According to r2SCAN, the (101) tetragonal AsCeORu surface (space group #129) (10.8 Å thick film) (remark: doubtful: it includes the strain energy of another functional's geometry) has a surface formation energy of 1.39 J/m^2.

At the r2SCAN level, triclinic La$_3$PSb$_5$Y$_3$ (space group #1) shows a mean bond length at the Y site for 6-fold coordination of 3.113 Å.

At the TM level, the (001) orthorhombic GePtYb surface (space group #62) (11.2 Å thick film) shows a work function Φ of 2.97 eV.

According to WC, the (110) anatase O$_2$Ti surface (5.3 Å thick film) (remark: doubtful: it includes the strain energy of another functional's geometry) has a surface formation energy of 1.04 J/m^2. Measurements on O2Ti (anatase, I41/amd) find a mean surface energy of 0.7 J/m².

According to HISS, the (100) tetragonal Br$_4$Cs$_2$I$_2$Tc surface (space group #139) (7.8 Å thick film) has a work function Φ of 6.27 eV.

At the HSE06 level, a Pd substitutional on Ru in orthorhombic Co$_5$RuTa$_2$ (space group #65) (1 out of 4) shows a ΔE$_{sub}$ of -0.09 eV.

At the HSEsol level, a two-dimensional crystal of rhombohedral PtSe$_6$Sn$_2$ (space group #148) (2L) shows a calculated minimum direct energy gap of 1.898 eV and a reciprocal of the direction-averaged inverse hole effective mass of 1.313 m₀.

At the optB88-vdW level, the (100) orthorhombic AlPd$_2$Sr$_2$ surface (space group #43) (5.1 Å thick film) shows a near-Fermi-level density of states (DOS, window half-width ≈ 0.2 eV) of 0.630 states/eV per atom.

At the HSE06 level, the (110) tetragonal As$_4$La$_5$S surface (space group #139) (12.1 Å thick film) shows a calculated VBM–CBM gap of 0.00 eV.

At the vdW-DF3-opt1 level, rhombohedral Au$_6$Ba$_2$MgSi (space group #166) shows a calculated VBM–CBM gap of 0.00 eV.

At the r2SCAN level, tetragonal BaCa$_4$Sr$_8$ (space group #87) shows a mean atomic volume of 53.0 Å3/atom.

According to r2SCAN, monoclinic BiS$_3$Sb$_3$Te$_3$ (space group #6) has a conduction-band effective mass of 0.21 m₀.

According to r²SCAN+SOC, the (11-20) surface of RuIr2Si2 (space group P-3m1) (11.9 Å film) has a near-Fermi-level density of states (DOS, window half-width ≈ 0.2 eV) of 0.653 states/eV per atom.

According to PBEsol, a neutral Zn antisite on the Sc site (5-fold site) in rhombohedral O$_5$Sc$_2$Zn$_2$ (space group #160) (36 atoms/cell) (remark: doubtful: the moment doesn't fit the electron count, so bands are partly filled on this k-mesh) has a total magnetic moment per cell of 0.813 Bohr magnetons and a max. atomic spin moment m$_s$ of 0.140 Bohr magnetons.

At the SOGGA level, CeCuOS (space group P4/nmm) shows a max. atomic spin moment m$_s$ of 0.849 Bohr magnetons.

At the r2SCAN level, a vanadium substitutional on Si in beta-NaFeO2-type MgN$_2$Si (1 out of 8) shows a calculated widest band gap in the vicinity of the Fermi level of 2.110 eV and a calculated HOMO-LUMO energy gap ΔE$_{HL}$ of 0.826 eV. When undoped MgN2Si (wurtzite-type superstructure, orthorhombic, Pna21) is measured, the band gap is 5.6 eV (powder, X-ray absorption and emission spectroscopy).